Computed values

ordered Sn$_{0.75}$Ge$_{0.25}$O (#8), P = 3 GPa
functional: HSE06@PBE
calculated min. direct gap: 2.304 eV

alpha-PbF2 (Pnma)
functional: PW91
calculated min. direct gap: 4.529 eV
measured: PbF2 (Fm-3m): band gap 5.84 eV (298 K, reflectance)

Li2SrSnS4 (I-42m)
functional: GW (G₀W₀@PBE)
calculated min. direct gap: 3.951 eV
measured: band gap 3.1 eV (powder, optical absorption edge)

PbSiC$_{2}$ (#156)
functional: HSE06@PBE
calculated min. direct gap: 1.111 eV

K$_{2}$Te (#225), P = 4 GPa
functional: GW (G₀W₀@LDA)
calculated min. direct gap: 4.157 eV

In$_{3}$P$_{2}$As (#9), uniaxial strain ∥ [001]: -1%
functional: PBE0@PBE
calculated min. direct gap: 1.589 eV

GeSi$_{2}$O$_{6}$ (#5), +1.6% strain along the [001] axis, no transverse cell relaxation
functional: mBJ
calculated min. direct gap: 6.919 eV

ordered In$_{0.5}$Al$_{0.5}$Sb (#160)
functional: HSE06@PBE
calculated min. direct gap: 1.062 eV

BaPbTi$_{2}$O$_{6}$ (#38), uniaxial strain ∥ [001]: -0.8%
functional: DFT-PBEsol
calculated min. direct gap: 2.364 eV

GaTe, free-standing 2D crystal
functional: PBE0@PBE
calculated min. direct gap: 3.179 eV

ScAlO$_{3}$ perovskite, under biaxial strain of +0.75% in the (010) plane
functional: mBJ
calculated min. direct gap: 5.731 eV

sulvanite-type Cu3TaS4 (P-43m)
functional: rSCAN
calculated min. direct gap: 2.530 eV

Sn$_{5}$ZnO$_{6}$ (#25)
functional: GLLB-SC
calculated min. direct gap: 1.806 eV

Ba$_{2}$PbGeF$_{12}$ (#12), -4.5% strain along the [010] axis, no transverse cell relaxation
functional: HSE06@PBE
calculated min. direct gap: 5.575 eV

ordered MoS$_{1.5}$Se$_{0.5}$ (#156), +1% strain along the [1$\bar{1}$00] axis, no transverse cell relaxation
functional: optB88-vdW
calculated min. direct gap: 1.258 eV

InAl$_{5}$N$_{6}$ (#156)
functional: B3LYP
calculated min. direct gap: 3.106 eV

4H-ZnS (#186), under biaxial strain of +0.75% in the (0001) plane
functional: DFT-PBEsol
calculated min. direct gap: 2.084 eV
measured: unstrained ZnS (4H, P63mc): band gap 3.85 eV

ordered Sn$_{0.125}$Si$_{0.875}$C (#160), uniaxial strain ∥ [11$\bar{2}$0]: +2%
functional: GFN1-xTB (tight binding)
calculated min. direct gap: 2.497 eV

PbMg$_{3}$Se$_{2}$Te$_{2}$ (#6), at the lattice parameters of PbCd$_{3}$Se$_{2}$Te$_{2}$
functional: HSE06@PBE
calculated min. direct gap: 2.300 eV

Y2Ga3N5 (I4/mmm)
functional: DFT-PBEsol
calculated min. direct gap: 0.395 eV

Na2PtO6 (R-3), at 3 GPa
functional: HSE06@PBE
calculated min. direct gap: 3.374 eV

ordered Sn$_{0.2}$Si$_{0.8}$C (#156), uniaxial strain ∥ [1$\bar{1}$00]: +3%
functional: HSE06@PBE
calculated min. direct gap: 3.422 eV

CsTlPb$_{2}$F$_{6}$ (#146), under biaxial strain of -1% in the (0001) plane
functional: PBE0@PBE
calculated min. direct gap: 5.726 eV

Cd4ZnHgTe6 (Pm), +2.25% uniaxial strain along [010], other dimensions held
functional: r2SCAN+D3(BJ)
calculated min. direct gap: 0.793 eV